First-principles data

LDA gives KAg2I3 (Cmcm, No. 63) a calculated smallest direct gap of 1.886 eV.

PBE0@PBE predicts that Na4ZrCO6 (C2) (+3% biaxial strain in the (010) plane) has a calculated smallest direct gap of 5.780 eV.

LAK predicts that HfSnO4 (Pmmm) has a calculated smallest direct gap of 2.997 eV.

rVV10 gives ZrPtS4 (C2/m, No. 12) (+1.6% uniaxial strain along [001]) a calculated smallest direct gap of 0.711 eV.

LDA gives cubic sodium thioantimonate (+2% uniaxial strain along [111]) a calculated smallest direct gap of 1.689 eV.

GLLB-SC predicts that a sheet of Bi2Se2Te (remark: doubtful) has a calculated smallest direct gap of 2.426 eV.

PBE0@PBE predicts that a two-dimensional (2D) nanosheet of WSSe has a calculated smallest direct gap of 3.013 eV.

GGA-PBE predicts that TiSi2O6 (C222, No. 21) (+4.5% shear strain between [001] and [100]) has a calculated smallest direct gap of 4.109 eV.

HSE06@PBE predicts that Bi5AsSe4Te5 (P3m1, No. 156) has a calculated smallest direct gap of 0.398 eV.

HSE06@PBE predicts that Ga5AlPAs5 (P3m1) has a calculated smallest direct gap of 1.210 eV.

In the lab, unstrained ZrTiO4 (alloy, Pbcn) shows a band gap of 3.65 eV (diffuse reflectance at room temperature). HSE predicts that ZrTiO4 (zirconium titanate) (I-4m2, No. 119) (+1.6% biaxial strain in the (001) plane, other dimensions held) has a calculated smallest direct gap of 3.767 eV.

HSE06@PBE predicts that a two-dimensional (2D) nanosheet of In5GaS6 (on the lattice of In5GaSe6) has a calculated smallest direct gap of 1.913 eV.

When unstrained MgO (Fm-3m) is measured, the band gap is 8.0 eV (probably optical gap). B3LYP gives rock-salt magnesium oxide (+3% uniaxial strain along [111], other dimensions held) a calculated smallest direct gap of 6.276 eV.

GGA-PBEsol predicts that Cd2SSe (P3m1) (+3% biaxial strain in the (11-20) plane, other dimensions held) has a calculated smallest direct gap of 0.448 eV.

r²SCAN+rVV10 gives Sn3SiO8 (Pmmm) (-1% biaxial strain in the (010) plane) a calculated smallest direct gap of 1.682 eV.

GGA-PBE predicts that tetragonal PTO (+1.5% biaxial strain in the (001) plane, other dimensions held) (remark: doubtful: it relaxed to a cell whose proportions differ from the given one's by over 8%) has a calculated smallest direct gap of 2.958 eV.

HSE gives Cu3AgCl4 (P-43m, No. 215) a calculated smallest direct gap of 2.230 eV.

In experiments on TiO2 (anatase, I41/amd), the smallest direct gap is 3.98 eV (experiment quoted from earlier work). GW (G₀W₀@PBE) predicts that titanium dioxide-II (Pbcn, No. 60) has a calculated smallest direct gap of 4.213 eV.

GGA-PBE gives SnWO5 (Pm, No. 6) a calculated smallest direct gap of 1.399 eV.

HSE06@PBE predicts that Ge2SnSiO8 (Pm, No. 6) (-0.5% biaxial strain in the (001) plane) has a calculated smallest direct gap of 3.668 eV.

When Ga2AlN3 (alloy, P63mc) is measured, the band gap is 4.09 eV (film, photoluminescence peak). GW (G₀W₀@PBEsol) gives Ga2AlN3 (P3m1, No. 156) (P3m1 order with 17% unlike pairs) a calculated smallest direct gap of 3.686 eV.

Experimentally, unstrained ScLaO3 (Pnma) has a band gap of 6.0 eV (onset of optical conductivity). HSE predicts that cubic perovskite ScLaO3 (Pm-3m, No. 221) (on the lattice of ScInO3) has a calculated smallest direct gap of 4.205 eV.

GGA-PBEsol predicts that Sr2BiTaO6 (Pmm2, No. 25) has a calculated smallest direct gap of 2.128 eV.

As measured, unstrained ZnS (2H, P63mc) has a band gap of 3.91 eV (2 K, gap at Gamma). PBEsol+D3(BJ) predicts that hexagonal zinc sulphide (+2% biaxial strain in the (0001) plane) has a calculated smallest direct gap of 1.965 eV.